r2SCAN gives Ti3Mo2Au3C4 (titanium molybdenum gold carbide) (P6_3/mmc) a calculated band gap E_g of 0.00 eV.
HSE06 predicts that BeB12H12 (P4_2/m) has a calculated band gap E_g of 6.00 eV.
r2SCAN predicts that ordered Hf0.5Zr1.5Fe3Al (Cm) has a calculated band gap E_g of 0.00 eV.
HSE06 gives Ni3GaSb (nickel gallium antimonide) (Pnma) a calculated band gap E_g of 0.00 eV.
r2SCAN+rVV10 predicts that CuInSiS4 (I-4) has a calculated band gap E_g of 1.39 eV.
PBE0 gives calcium monoaluminate (P2_1/m) a calculated band gap E_g of 7.66 eV.
r2SCAN predicts that Hf3Ti6Sn2C6Sb4 (P-31m) has a calculated band gap E_g of 0.00 eV.
DD-r2SCANH with spin-orbit coupling predicts that Li3Ag4Cd6In7S20 (I-4) has a calculated band gap E_g of 1.23 eV.
r2SCAN predicts that Pd2AlBi (P4/nmm) has a calculated band gap E_g of 0.00 eV.
DD-RSH-CAM with spin-orbit coupling gives Lu7GeNb7WO32 (P2) a calculated band gap E_g of 3.53 eV.
HSE06 gives Hg9O2F14 (P-3) a calculated band gap E_g of 2.06 eV.
Experiment gives Sr2CaWO6 (P21/c) a band gap of 3.51 eV (double perovskite, powder, optical gap quoted from earlier work). r2SCAN gives monoclinic Sr2CaWO6 a calculated band gap E_g of 3.59 eV.